DFT results

compound, space group, system, functional, remark, result, expt.
TiHfN, "Cmmm, no. 65", "(010) face, 3.7 Å thick", AM05, doubtful: it includes the strain energy of another functional's geometry, surface energy 2.8 J/m2, -
Rh3LaB2, "P6/mmm, no. 191", "neutral Rh vacancy, 36-atom cell, chemical potentials of the pure elements", DFT-PBEsol, -, formation energy 3.0 eV, -
SnZr3GeC3, "R3m, no. 160", -, DFT-PBE, doubtful: the cell and its end members may not have kept one structure, energy of mixing from Sn4GeC3 and Zr4GeC3 in the P-43m structure 6.280 meV/atom, -
AlGaLi2O4, "C2/m, no. 12", "(010) face, 5.8 Å thick", DFT-PBE, -, electron affinity 3.2 eV, -
FeCu3, P4/mmm, -, DFT-PBE, -, formation energy 0.1 eV/atom, -
BeGePAs, R3m, -, DFT (LDA), -, density of states within about 0.4 eV of the Fermi level 0.099 states/eV per atom, -
digallium pentatelluride, "I4/m, no. 87", "(100) face, 3.9 Å thick", DFT (r2SCAN), -, surface energy 0.4 J/m2, -
ordered GaP0.5Sb0.5, "P3m1, no. 156", -, MACE-MPA-0 (machine-learned potential), -, volume 26 Å³/atom, -
InScGaYN4, "Pmm2, no. 25", -, PW91, doubtful: it includes the strain energy of another functional's geometry, energy of mixing from Y2ScInN4 and Ga2ScInN4 in the Pmmm structure -16.80 meV/atom, -
Re2C, "P63/mmc, no. 194", "neutral H interstitial, 24-atom supercell", r2SCAN+SOC, -, density of states within about 0.4 eV of the Fermi level 0.232 states/eV per atom, -
FeCo2Pt, Pmmm, -, MACE-MPA-0 (machine-learned potential), without LO-TO splitting, highest zone-center phonon frequency 205 cm-1, -
PbMgSeTe, "R3m, no. 160", "neutral Te vacancy, 28-atom cell, chemical potentials of the pure elements", DFT-PBE, -, formation energy 1.6 eV, -
AlIn5As6, "Pmm2, no. 25", -, WC, doubtful: it includes the strain energy of another functional's geometry, formation energy -0.2 eV/atom, -
alpha-tin, "Fd-3m, no. 227", -, WC, -, volume 35 Å³/atom, volume 34.19 Å³/atom (diffraction)
ordered InP0.5Sb0.5, "P3m1, no. 156", "neutral In vacancy (next to 3 P and 1 Sb), 36-atom supercell", PBE0, -, net spin moment of the cell 1 μB; largest spin moment on one atom 0.062 μB, -
GaAlInSc2N5, "C2/m, no. 12", -, DFT-PBEsol, -, volume 11 Å³/atom, -
CoFeB2, "Amm2, no. 38", -, SevenNet-l3i5 (machine-learned potential), -, shear modulus (Hill average) 94.99 GPa; Young's modulus (Hill average) 255.8 GPa; Poisson's ratio (Hill average) 0.347; longitudinal speed of sound in a polycrystal 7.500 km/s; transverse speed of sound in a polycrystal 3.634 km/s; elastic Debye temperature 611.2 K, -
ordered Sn0.25Ge0.75Se, -, ultrathin sheet, DFT-PBEsol, -, mean distance to the nearest neighbour 2.549 Å; height between the outermost atoms 2.702 Å; lattice constant a 8.031 Å; lattice constant b 8.366 Å; mean distance from Ge to its 5 nearest neighbours 2.828 Å; mean distance from Sn to its 5 nearest neighbours 2.866 Å, -
ordered Ga0.2Al0.8P, "I-4, no. 82", "(100) face, 17.3 Å thick", DFT-PBEsol, -, surface energy 1.5 J/m2, -
NiPtGe2, "Pmc21, no. 26", -, PET-OMat-S (machine-learned potential), -, volume 15 Å³/atom, -
chalcopyrite magnesium silicon arsenide, -, -, DFT-PBEsol, -, shear modulus (Hill average) 27.03 GPa; Young's modulus (Hill average) 70.88 GPa; elastic constant C11 99.45 GPa; elastic constant C12 45.90 GPa; elastic constant C13 53.21 GPa; elastic constant C33 68.08 GPa, -
SnPb2SSe2, "P3m1, no. 156", "(11-20) face, 6.5 Å thick", DFT-PBE, -, electron affinity 3.9 eV, -
galena (PbS), Fm-3m, "(001) surface, 15.0 Å film", DFT-PBE, -, surface energy 0.2 J/m2, -
PtPdRb4C4, "C2/m, no. 12", -, PET-MAD-S 1.6+D3(BJ) (machine-learned potential), -, volume 25 Å³/atom, -